Calculated properties

Lu₄ZrAg₅ (P4/mmm)
functional: r2SCAN
density of states within about 0.2 eV of the Fermi energy: 0.756 states/eV per atom
Hill-averaged shear modulus GH: 29.20 GPa
isotropic Young's modulus in the Voigt–Reuss–Hill (VRH) scheme: 78.73 GPa
elastic stiffness coefficient c11: 110.4 GPa
elastic stiffness coefficient c12: 75.02 GPa
elastic stiffness coefficient c13: 73.63 GPa

Ba₂MnZn₂As₂O₂ (I4/mmm), no spin
functional: LDA
remark: doubtful: it includes the strain energy of another functional's geometry
E − EFM (FM-initialized reference): 796.6 meV per Mn atom

orthorhombic CaVO₃
functional: PBEsol
formation enthalpy: -2.9 eV atom⁻¹

C₁₈H₈N₄O₂ (C2/m), +1% uniaxial strain along [100]
functional: r²SCAN+D3(BJ)-ATM
calculated Eg^dir: 1.780 eV

CsNaLiSb (P2₁/m)
functional: PBEsol
transverse acoustic velocity vT in polycrystalline form: 1.388 km s⁻¹
elastic-constant Debye temperature TD: 138.1 K

AmOCl (americium oxychloride) (P4/nmm), +0.75% uniaxial strain along [110]
functional: PBEsol
maximum atom-resolved spin moment: 5.337 μ_B
strain energy Es: 0.153 meV atom⁻¹
uniaxial tensile stress (negative in compression): 0.743 GPa

K₂AgF₃ (P-3m1)
functional: WC
elastic stiffness coefficient c33: 55.40 GPa
elastic stiffness coefficient c44: 13.43 GPa
Poisson's ratio (Voigt–Reuss–Hill average): 0.374
longitudinal wave speed cL in a polycrystal: 3.898 km s⁻¹
transverse acoustic velocity vT in polycrystalline form: 1.748 km s⁻¹
elastic-constant Debye temperature TD: 227.8 K

chromium gallium carbide MAX phase (P6₃/mmc)
functional: LDA
density of states within about 0.2 eV of the Fermi energy: 0.855 states/eV per atom

CaIn₂Po₄ (I422)
functional: r2SCAN
directionally averaged hole effective mass (harmonic mean): 0.170 m₀

montroydite (mercuric oxide)
functional: rev-vdW-DF2
volume: 17 A^3/atom
lab value: volume 16.07 Å³/atom (diffraction)

CuAgSb₂Se₄ (Pmn2₁)
functional: PBEsol
directionally averaged hole effective mass (harmonic mean): 1.045 m₀

Ca₂MgNi₄Ga₃ (P-4m2)
functional: SevenNet-0 (machine-learned potential)
compression modulus: 76 GPa

rock-salt SnTe (Fm-3m), -1.6% uniaxial strain along [001]
functional: HSE12
calculated Eg^dir: 0.237 eV
strain energy Es: 3.531 meV atom⁻¹
uniaxial tensile stress (negative in compression): -2.806 GPa
lab value: unstrained SnTe (NaCl type, Fm-3m): band gap 0.18 eV (300 K)

SrAu3Al2 (P6/mmm)
functional: PBEsol+D3(BJ)
volume: 19 A^3/atom

TaOF₂ (P4/mmm)
functional: LAK
density of states within about 0.2 eV of the Fermi energy: 0.461 states/eV per atom
average electron speed at the Fermi level: 4.326 10⁵ m/s

NbIr₂Co (Cmcm)
functional: HSEsol
density of states within about 0.2 eV of the Fermi energy: 0.306 states/eV per atom

CrPt₂Ag (P4/mmm)
functional: r2SCAN
volume: 15 A^3/atom

Hf₃MoCo₂Ge₃ (Amm2)
functional: r2SCAN
elastic-constant Debye temperature TD: 382.8 K

Na₃Ba₃As₂Bi (P-62m), at 4.5 GPa
functional: r2SCAN
volume: 29 A^3/atom

K2LaNb5O15 (P4/mbm), -3.6% biaxial strain in the (001) plane
functional: r2SCAN
CBM effective mass: 0.73 m₀

CB4Cl6O (R3m)
functional: r²SCAN+D3(BJ)
volume: 21 A^3/atom
lab value: volume 22.69 Å³/atom (292 K, diffraction)

cementite-type Cr₃C
functional: HISS
density of states within about 0.4 eV of the Fermi energy: 0.382 states/eV per atom

Hf₃Se₅Te (R3)
functional: rev-vdW-DF2
volume: 26 A^3/atom

TiFe₄In (F-43m)
functional: MACE-MPA-0 (machine-learned potential)
longitudinal wave speed cL in a polycrystal: 5.543 km s⁻¹
transverse acoustic velocity vT in polycrystalline form: 3.028 km s⁻¹
elastic-constant Debye temperature TD: 420.9 K

TaNi₂Pd (Pmmn)
functional: PET-OMat-S (machine-learned potential)
formation enthalpy: -0.4 eV atom⁻¹

MnFe4Pd2Ni (P4/mmm), +1.2% uniaxial strain along [100]
functional: r2SCAN
reflectance R at λ = 589 nm: 60.19 %
index of refraction n for 589 nm light: 2.951
k at 589 nm: 3.747
index of refraction n for 193 nm light: 1.104
k at 193 nm: 1.745

Sr2RuAlS6 (Fm-3m)
functional: MS2
density of states within about 0.2 eV of the Fermi energy: 0.963 states/eV per atom

KGaSiS₄ (C2)
functional: SevenNet-l3i5 (machine-learned potential)
Hill-averaged shear modulus GH: 8.19 GPa
isotropic Young's modulus in the Voigt–Reuss–Hill (VRH) scheme: 22.04 GPa
maximum zone-centre phonon frequency ω_max of the modelled cell: 519.4 cm⁻¹
E − E(I-4 order, 100% unlike pairs): 20.11 meV atom⁻¹
Poisson's ratio (Voigt–Reuss–Hill average): 0.345
longitudinal wave speed cL in a polycrystal: 3.844 km s⁻¹

Sr₂AuAsO₆ (C2/m), -1.5% biaxial strain in the (010) plane
functional: HSE06
first-shell As bond distance (max.): 1.894 Å
perpendicular strain ε⊥ along the (010) normal: 1.212 %

Cd3MnTe4 (R3m), spins ferromagnetic
functional: TASK
maximum atom-resolved spin moment: 4.566 μ_B

Ag₂Li₂MoO₄ (C2/m)
functional: optB88-vdW
density of states within about 0.2 eV of the Fermi energy: 0.121 states/eV per atom

C₅H₁₆N₂O₁₀P₂ (P-1), at 0.5 GPa
functional: DD-PBE0
calculated bandgap energy: 7.5 eV